YGa2 (space group P6/mmm, no. 191)
functional: DFT-PBEsol
electronic density of states near the Fermi level (within about 0.2 eV): 0.414 states/eV per atom
average Fermi velocity: 6.379 10⁵ m/s
m.p.: 1552 K
expt.: melting point = 1623 K (congruent melting)

ordered Zr0.25Ti0.75Si0.75Ge0.25 (space group Pm, no. 6), +1.6% biaxial strain in the (001) plane
functional: DFT (LDA)
electronic density of states near the Fermi level (within about 0.2 eV): 0.304 states/eV per atom

CoNiSi4 (space group P4/mmm, no. 123), -1.6% uniaxial strain along [100]
functional: DFT-PBEsol
electronic density of states near the Fermi level (within about 0.2 eV): 0.175 states/eV per atom
strain energy: 2.642 meV atom⁻¹
uniaxial stress (+ tensile, − compressive): -3.931 GPa

rutile ruthenium dioxide
functional: revPBE
electronic density of states near the Fermi level (within about 0.2 eV): 0.567 states/eV per atom

CoPd3Ni2 (space group Amm2)
functional: DFT-r2SCAN
electronic density of states near the Fermi level (within about 0.2 eV): 0.959 states/eV per atom
spin polarisation near the Fermi level: -73.71 %
maximum atom-resolved spin moment: 2.226 μB

Nb2CGe (space group R-3m, no. 166), on the lattice of Nb2CSi
functional: DFT-PBE
electronic density of states near the Fermi level (within about 0.2 eV): 0.606 states/eV per atom
average Fermi velocity: 5.126 10⁵ m/s

fluorite-type lutetium dihydride, +1.5% biaxial strain in the (110) plane, other dimensions held
functional: DFT-PBEsol
electronic density of states near the Fermi level (within about 0.2 eV): 0.196 states/eV per atom
average Fermi velocity: 7.123 10⁵ m/s
strain energy: 3.350 meV atom⁻¹
average in-plane stress (σ_xx + σ_yy)/2 (tensile > 0): 3.410 GPa

TiReS4 (space group P-6m2), at 6 GPa
functional: revPBE
electronic density of states near the Fermi level (within about 0.2 eV): 0.756 states/eV per atom

Ni2InBi (space group P4mm, no. 99), at 8 GPa
functional: DFT-PBEsol
electronic density of states near the Fermi level (within about 0.2 eV): 0.398 states/eV per atom
average Fermi velocity: 5.548 10⁵ m/s

HgTiNSb (space group P3m1), at 4 GPa
functional: DFT-PBE
remark: doubtful
electronic density of states near the Fermi level (within about 0.2 eV): 0.130 states/eV per atom

TiVSi4 (space group F222, no. 22), at 3 GPa
functional: DFT-PBEsol
electronic density of states near the Fermi level (within about 0.2 eV): 0.321 states/eV per atom

IrPdCo2Ge4 (space group Pm, no. 6)
functional: DFT-PBE
remark: doubtful
electronic density of states near the Fermi level (within about 0.2 eV): 0.446 states/eV per atom

ordered PtGe0.25Si0.75 (space group Pm, no. 6), +2% uniaxial strain along [100], other dimensions held
functional: DFT-PBEsol
electronic density of states near the Fermi level (within about 0.2 eV): 0.242 states/eV per atom
strain energy: 4.790 meV atom⁻¹
uniaxial stress (+ tensile, − compressive): 4.987 GPa

ordered NiSi0.25Ge0.75 (space group Cm, no. 8), -0.8% uniaxial strain along [100]
functional: DFT-PBEsol
electronic density of states near the Fermi level (within about 0.2 eV): 0.370 states/eV per atom
strain energy: 0.442 meV atom⁻¹
uniaxial stress (+ tensile, − compressive): -1.358 GPa

SnPtSe4 (space group P-3m1, no. 164)
functional: r²SCAN+rVV10
electronic density of states near the Fermi level (within about 0.2 eV): 0.115 states/eV per atom

SbVN2Cl2, isolated sheet, +1.6% biaxial strain in its plane
functional: DFT-PBEsol
electronic density of states near the Fermi level (within about 0.2 eV): 0.342 states/eV per atom
strain energy: 2.676 meV atom⁻¹
mean in-plane 2D stress (positive = tensile): 1.672 N/m

NbWSe3Te (space group P3m1, no. 156), +1.5% biaxial strain in the (0001) plane
functional: DFT (LDA)
electronic density of states near the Fermi level (within about 0.2 eV): 0.596 states/eV per atom

Mg2MoN2I (space group P-6m2, no. 187)
functional: DFT-PBEsol
electronic density of states near the Fermi level (within about 0.2 eV): 0.448 states/eV per atom

Pd3CoSe2Te2 (space group P3m1), +2.4% biaxial strain in the (0001) plane
functional: DFT-PBEsol
electronic density of states near the Fermi level (within about 0.2 eV): 0.768 states/eV per atom

Ga2CO (space group P3m1), at 10 GPa
functional: LAK
electronic density of states near the Fermi level (within about 0.2 eV): 0.097 states/eV per atom

NaPt3C (space group P6/mmm, no. 191)
functional: DFT-PBEsol
electronic density of states near the Fermi level (within about 0.2 eV): 0.207 states/eV per atom

TaSbS5 (space group I4mm)
functional: DFT (LDA)
electronic density of states near the Fermi level (within about 0.2 eV): 0.428 states/eV per atom

ordered AlAs0.5Sb0.5 (space group P4/mmm, no. 123), at 2 GPa
functional: TPSS
electronic density of states near the Fermi level (within about 0.2 eV): 0.505 states/eV per atom

TeMoN2Br2 (space group P-6m2, no. 187)
functional: DFT-PBE
remark: doubtful
electronic density of states near the Fermi level (within about 0.2 eV): 0.440 states/eV per atom
maximum atom-resolved spin moment: 0.334 μB

In2GaNAs2 (space group Imm2)
functional: DFT-r2SCAN
electronic density of states near the Fermi level (within about 0.2 eV): 0.081 states/eV per atom

V6Cu2CO (space group P4/mmm), +1.5% biaxial strain in the (001) plane
functional: DFT-PBE
electronic density of states near the Fermi level (within about 0.2 eV): 1.079 states/eV per atom
strain energy: 5.662 meV atom⁻¹
average in-plane stress (σ_xx + σ_yy)/2 (tensile > 0): 4.972 GPa

In3NSb2 (space group P3m1, no. 156), on the lattice of In3NAs2
functional: rSCAN
electronic density of states near the Fermi level (within about 0.2 eV): 0.172 states/eV per atom

Nb2Mo4IrPt (space group Pm, no. 6)
functional: DFT-r2SCAN
electronic density of states near the Fermi level (within about 0.2 eV): 1.016 states/eV per atom

Fe2PtNi2 (space group Cm, no. 8), +1.5% biaxial strain in the (001) plane
functional: DFT-PBEsol
electronic density of states near the Fermi level (within about 0.2 eV): 0.923 states/eV per atom
spin polarisation near the Fermi level: -57.83 %
maximum atom-resolved spin moment: 2.679 μB
strain energy: 4.608 meV atom⁻¹
average in-plane stress (σ_xx + σ_yy)/2 (tensile > 0): 3.886 GPa

AuZn2Sn2 (space group Ccc2, no. 37), -0.75% uniaxial strain along [010]
functional: PBE+D3(BJ)
electronic density of states near the Fermi level (within about 0.2 eV): 0.401 states/eV per atom

AgCuSn2 (space group P-6m2, no. 187)
functional: DFT-PBE
electronic density of states near the Fermi level (within about 0.2 eV): 0.381 states/eV per atom

MoSn2S6 (space group C2/m, no. 12), -1.2% biaxial strain in the (001) plane
functional: DFT (LDA)
remark: doubtful: the run may have ended in a false, metastable or unconverged electronic or spin state
electronic density of states near the Fermi level (within about 0.2 eV): 0.498 states/eV per atom
spin polarisation near the Fermi level: 15.30 %
maximum atom-resolved spin moment: 0.328 μB